Computed values

When orthorhombic perovskite sodium trifluorozincate is calculated with r2SCAN shifted to the HSE06 gap, the threshold energy for direct absorption of 1 per micrometer is 8.08 eV, the calculated blueshift of the absorption onset from the bandgap is 1.69 eV, the threshold energy for direct absorption of 10 per micrometer is 8.37 eV, the direct-transition absorption coefficient α(589 nm) is 0.00 per μm and the limiting efficiency of a 0.5-micrometre-thick solar cell based on the direct absorption spectrum is 0.0 %. We ran DFT-r2SCAN on Cr8FeCo2CuS16 (R3m) and found that its average atomic basin volume of copper from Bader analysis is 13.8 Å^3, its average atomic basin volume of cobalt from Bader analysis is 13.0 Å^3, its average atomic basin volume of iron from Bader analysis is 12.4 Å^3, its average atomic basin volume of chromium from Bader analysis is 9.5 Å^3 and its average atomic basin volume of sulfur from Bader analysis is 22.3 Å^3. When TiBi2K3Te6 (C2/m) is calculated with r2SCAN+rVV10, the net spin moment is 0.08 Bohr magnetons per atom. When Pt2CaSi (P6_222) is calculated with DFT-r2SCAN, the g(E_F) is 0.38 per eV per atom. When Y2AuZn5 (Cmcm) is calculated with DFT-r2SCAN, the number of electrons in occupied 4d states per Y atom is 2.5, the yttrium 4d band centre (filled states only, Fermi level at zero) is -2.22 eV, the number of electrons in occupied 5d states per Au atom is 9.6, the gold 5d band centre (filled states only, Fermi level at zero) is -5.00 eV, the number of electrons in occupied 3d states per Zn atom is 10 and the zinc 3d band centre (filled states only, Fermi level at zero) is -7.48 eV. We ran DFT-r2SCAN on YLi2NaSb2 (P-3m1) and found that its conduction-band effective mass parallel to the ab plane is 0.39 mₑ and its electron effective mass along c is 0.91 mₑ. When LiTlInF6 (P312) is calculated with DFT-r2SCAN, the atomic volume is 14.2 Å3/atom. We ran r2SCAN shifted to the HSE06 gap on NiBi4S7 (C2/m) and found that its static refractive index n(0) is 3.36, its electronic part of the relative permittivity (ε_el) is 11.3, its refractive index n (λ = 589 nm) is 4.15, its Δn (long-wavelength limit) is 0.447, its Δn at 589 nm is 0.884 and its threshold energy for direct absorption of 1 per micrometer is 1.89 eV. We ran DFT-r2SCAN on Pt3YBa4O12 (C2/m) and found that its elastic constant C44 is 23.0 GPa, its elastic constant C55 is 37.0 GPa, its elastic constant C66 is 45.3 GPa, its elastic constant C15 is 13.6 GPa, its elastic constant C25 is -0.3 GPa and its elastic constant C35 is -0.4 GPa. We ran DFT-r2SCAN on Fe2RhPt6 (C2/m) and found that its number of electrons in occupied 3d states per Fe atom is 6.4, its iron 3d band centre (filled states only, Fermi level at zero) is -3.71 eV, its number of electrons in occupied 4d states per Rh atom is 8.2, its rhodium 4d band centre (filled states only, Fermi level at zero) is -2.40 eV, its number of electrons in occupied 5d states per Pt atom is 9.0 and its platinum 5d band centre (filled states only, Fermi level at zero) is -3.52 eV. When La6Sb3P2Se (C2/m) is calculated with r2SCAN+rVV10, the optical dielectric constant (real part, 633 nm) is 7.6 and the imaginary part of the dielectric constant at a wavelength of 633 nm is 7.8. We ran DFT-r2SCAN on CuTaNbTe4 (Pm) and found that its reflection dip wavelength λ_dip is 720 nm and its reflectance at the local minimum of the reflection spectrum is 32 %. When Cr5RbTe8 (C2/m) is calculated with DFT-HSE06, the calculated band gap is 0.00 eV. When hcp Cu (P63/mmc) is calculated with DFT-r2SCAN, the imaginary part of the interband dielectric function at 3 eV is 7.5 and the imaginary part of the interband dielectric function at 5 eV is 6.0. We ran r2SCAN+rVV10 on La2PS (Pmmn) and found that its bare Drude plasma energy is 4.23 eV, its smallest principal Drude plasma energy ħω_p is 3.93 eV, its lowest plasmon energy is 1.54 eV, its width of the transparent region above the plasmon frequency is 0.44 eV, its solar absorptance α_s (opaque) is 56 % and its visible light transmission (VLT) through a 10 nm film is 70 %. We ran r2SCAN+rVV10 on C14H11BrO2S (P2_1) and found that its absolute value of eQV_zz/h at the bromine nucleus is 569 MHz and its highest Br NQR frequency is 285 MHz. When SrMnSe2O6 (P2_1/c) is calculated with r2SCAN+U, the ⟨μ_spin(Mn)⟩ including induced moments is 5 μ_B. We ran r2SCAN+rVV10 on AgTe5 (Cm) and found that its optical dielectric constant (real part, 633 nm) is 16 and its imaginary part of the dielectric constant at a wavelength of 633 nm is 20. When Ga4Pt3MgLa2 (P-4m2) is calculated with DFT-r2SCAN, the formation energy is -0.95 eV per atom. When UK3Sb3Se8 (R-3m) is calculated with r2SCAN+rVV10 shifted to the HSE06 gap, the refractive index perpendicular to the c axis at 589 nm is 3.42 and the c-axis refractive index at 589 nm is 2.79. When U2Cs3Ge2O11 (P2_1/c) is calculated with r2SCAN+U, the electron density-of-states effective mass is 20 mₑ, the conduction band effective density of states N_c at room temperature is 2.3e+21 cm^-3, the energy of the next same-spin conduction band above the lowest conduction band is 0.00 eV, the ΔE from CBM to opposite-spin CBM is 0.01 eV, the DOS effective mass m*_DOS (holes) is 22 mₑ and the N_v at room temperature is 2.7e+21 cm^-3. When Ga4Pt2ScCa (Amm2) is calculated with DFT-r2SCAN, the modulus of rigidity (G) is 47.2 GPa, the Young modulus is 123 GPa, the transverse contraction ratio is 0.31, the mass density is 8.82 g/cm^3, the B is 104 GPa and the universal anisotropy factor A_U is 0.85. When C8H12CdCl2N6O6 (P-1) is calculated with r2SCAN+rVV10, the hole mass 4° off the ab-plane normal is 3.5 mₑ and the m*_h (10° off [110]) is 17 mₑ. We ran DFT-r2SCAN on TlBe2BO3F2 (R32) and found that its m_h* (ab plane) is 3.9 mₑ. We ran DFT-r2SCAN on RuMg2Ag3O6 (C2/m) and found that its ⟨μ_spin(Ru)⟩ including induced moments is 3 μ_B. When RuCeSi2 (P2_1/m) is calculated with DFT-r2SCAN, the mass density is 6.69 g/cm^3. As measured, Fe0.5Cu0.5Cr2S4 (alloy, F-43m) has a saturation moment per atom of 0.4571 μB (4 K, SQUID magnetometry). When spinel Cr4FeCuS8 is calculated with r2SCAN+SOC, the spin magnetisation is 0.34 T. When Pr3Li4Ge4 (Immm) is calculated with DFT-r2SCAN, the absorption cross section per unit volume of a small sphere in water from 400 to 700 nm is 14 μm²/μm³ and the absorption cross section per unit volume of a small sphere in water from 700 to 1350 nm is 5.8 μm²/μm³. When C15H19N (P-1) is calculated with r2SCAN+rVV10, the electron density-of-states effective mass is 8.5 mₑ, the conduction band effective density of states N_c at room temperature is 6.2e+20 cm^-3, the energy separation to the next conduction band is 0.00 eV, the valence-band hole effective mass is 6.3 mₑ, the DOS effective mass m*_DOS (holes) is 8.6 mₑ and the N_v at room temperature is 6.3e+20 cm^-3. When In6AgLa (Cmmm) is calculated with DFT-r2SCAN, the atomic volume is 25.9 Å3/atom. When C6H5N3 (P2_1/m) is calculated with r2SCAN+rVV10, the electron density-of-states effective mass is 8.9 mₑ, the conduction band effective density of states N_c at room temperature is 6.7e+20 cm^-3, the energy separation to the next conduction band is 0.00 eV, the valence-band hole effective mass is 7.7 mₑ, the DOS effective mass m*_DOS (holes) is 9.7 mₑ and the N_v at room temperature is 7.5e+20 cm^-3. When the 121Sb nuclear gamma resonance (NGR) spectrum of La2SbO2 (I4/mmm) is calculated with DFT-r2SCAN, the Sb isomer shift relative to InSb is -0.39 mm/s, the Mössbauer quadrupole coupling of antimony is 15.77 mm/s, the zz component of the Sb electric-field-gradient tensor in its principal axis system is -36.0 ×10²¹ V/m² and the η of the EFG at Sb is 0.00.